PBEsol predicts that ZrNbGaC (P63mc) has a volume of 15 Å³ per atom.
When unstrained Al2O3 (C2/m) is measured, the volume is 9.37 Å³/atom (diffraction). r2SCAN predicts that theta-alumina (-0.5% uniaxial strain along [010]) has a volume of 9 Å³ per atom.
Experiment gives B (R-3m) a volume of 7.32 Å³/atom (diffraction). HSE06 gives alpha-B (R-3m) a volume of 7 Å³ per atom.
GAM predicts that Pt2CuAl (Fm-3m) has a volume of 14 Å³ per atom.
rVV10 predicts that Ba2AsPS6 (R3) has a volume of 27 Å³ per atom.
r2SCAN gives TiPtAl2 (Fm-3m) a volume of 15 Å³ per atom.
r2SCAN+D3(BJ)-ATM predicts that NaAgGa2S2Te2 (C2) has a volume of 26 Å³ per atom.
r2SCAN predicts that HgMg3TeSe3 (Amm2) has a volume of 29 Å³ per atom.
rVV10 gives chlorotrifluoromethane (Cmc21) (at 2 GPa) a volume of 14 Å³ per atom.
HSE06 predicts that Pt3Al (P-6m2) has a volume of 15 Å³ per atom.
LDA gives TiPt2Ni (P4/mmm) a volume of 13 Å³ per atom.
MACE-MPA-0 (machine-learned potential) predicts that ScZr3N (Pm-3m) has a volume of 19 Å³ per atom.
optB86b-vdW predicts that PdZn3 (I4/mmm) has a volume of 14 Å³ per atom.
LDA gives CuAlSTe (I212121) a volume of 22 Å³ per atom.
r2SCAN gives Pb2GeSeTe2 (Imm2) a volume of 31 Å³ per atom.
HSE06 gives MgBeAsH (P3m1) a volume of 13 Å³ per atom.
HSE06 predicts that WAl (Cmcm) has a volume of 15 Å³ per atom.
GFN1-xTB (tight binding) gives In4AsP3 (Pm-3m) (-2% uniaxial strain along [110]) a volume of 20 Å³ per atom.
HSE06 predicts that MgCu4Tl (F-43m) has a volume of 15 Å³ per atom.
r2SCAN predicts that ordered La2Se2.75S0.25 (Pm) has a volume of 28 Å³ per atom.
HSE06 gives TiAgZn (P-6m2) a volume of 16 Å³ per atom.
In experiments on unstrained ZnO (P63mc), the volume is 11.80 Å³/atom (diffraction). r2SCAN+D4 predicts that wurtzite zinc oxide (P63mc) (-2.25% biaxial strain in the (10-10) plane) has a volume of 11 Å³ per atom.
PET-OMat-S+D3(BJ) (machine-learned potential) gives In3GaSe3S (R3m) a volume of 27 Å³ per atom.
PBEsol+D3(BJ) predicts that Ba2Al3InO8 (P3) has a volume of 15 Å³ per atom.